| Compound | Space group | Case | expt. | Method | Calculated lowest direct band-gap energy E_dir [eV] |
|---|---|---|---|---|---|
| SrS2O6 | R3 | sheet, 1 layer | - | HSE06+D3 | 7.498 |
| La2Se3 | P21/m | (110) surface, 11.3 Å film | bulk La2Se3 (I-43d): band gap 2.3 eV | OFR2 | 1.488 |
| rhombohedral ordered Mg0.4Zn0.6Se0.8Te0.2 | R3m | - | - | HSE06 | 1.526 |
| orthorhombic ordered Cd0.8Hg0.2S0.2Se0.8 (100) surface | Imm2 | 4.3 Å film | - | BLYP | 1.889 |
| hexagonal AgBa2LiP2 (11-20) surface | P-6m2 | 6.7 Å film | - | N12 | 0.569 |
| trigonal ordered Cd0.5Hg0.5S | P3m1 | - | - | HSE06 | 1.144 |
| orthorhombic Al2GaAs3 | Cmc2_1 | - | - | LAK | 2.153 |
| BeHg4Te5 | Cm | (010) surface, 8.9 Å film | - | HSEsol | 1.482 |
| monoclinic barium diazide (010) surface | P2_1/m | 4.3 Å film | - | HISS | 5.274 |
| rhombohedral potassium tantalum oxide | R-3 | - | KTaO3 (Pm-3m): smallest direct gap 4.15 eV (295 K, spectroscopic ellipsometry) | HISS | 7.186 |
| Cd2Hg3S2Te3 | R3m | (11-20) surface, 6.6 Å film | - | HSE06 | 1.710 |
| trigonal TlAg2NaSe2 (11-20) surface | P-3m1 | 4.5 Å film | - | HISS+SOC | 2.093 |
| tetragonal TiZnBaSe4 (100) surface | P4/nbm | 4.1 Å film | - | r²SCAN+D3(BJ) | 2.385 |
| hexagonal LuFrS2 (11-20) surface | P6_3/mmc | 9.9 Å film | - | HSE06 | 2.936 |
| orthorhombic ordered Mg0.5Cd0.5S0.5Se0.5 (010) surface | Pmc2_1 | 14.4 Å film | - | HISS | 3.161 |
| Cd3ZnSTe3 | R3m | - | - | r²SCAN+D3(BJ)-ATM+SOC | 0.472 |
| SrAuAs | I41md | (110) surface, 7.7 Å film | - | HSE03 | 0.788 |
| trigonal ordered AlP0.25As0.25Sb0.5 (11-20) surface | P3m1 | 4.1 Å film | - | EV93 | 1.998 |
| orthorhombic CuCsS (100) surface | Cmcm | 7.9 Å film | - | HSE06 | 1.290 |
| monoclinic CdCu2GeS3Te (010) surface | Cm | 15.8 Å film | - | HSE06 | 1.892 |
| hexagonal tripotassium bismuthide (0001) surface | P6_3/mmc | 5.4 Å film | - | HSE06 | 0.711 |
| Be2HgZnSe4 | Cm | (010) surface, 3.9 Å film | - | r2SCAN | 2.905 |
| orthorhombic Cd2KF5 (100) surface | Immm | 8.7 Å film | - | HSE06 | 5.276 |
| tetragonal GaIn2As2Sb (100) surface | I-4m2 | 10.7 Å film | - | HSEsol | 0.929 |
| SrO2 | Immm | (100) surface, 6.3 Å film | - | HSE06 | 3.067 |
| Sn2SSe3 | P-1 | sheet, 2 layers | - | HSE06+D3 | 1.587 |
| tetragonal Si3Ge2Sn (100) surface | I-4m2 | 4.0 Å film, hydrogen-capped | - | HISS | 2.372 |
| orthorhombic dicopper tin trisulfide (100) surface | Cmc2_1 | 5.7 Å film | - | AM05 | 1.259 |
| rhombohedral HgCd2O3 (10-10) surface | R-3m | 5.9 Å film | - | HSE06 | 1.047 |
| trigonal Ge3SeTe2 (11-20) surface | P3m1 | 8.2 Å film | - | LDA | 0.933 |
| monoclinic InSbSe | Cm | 2D form, 2 layers | - | HSE03 | 1.644 |
| monoclinic ThNa2K2O4 (001) surface | C2/m | 7.1 Å film | - | HSE06 | 2.571 |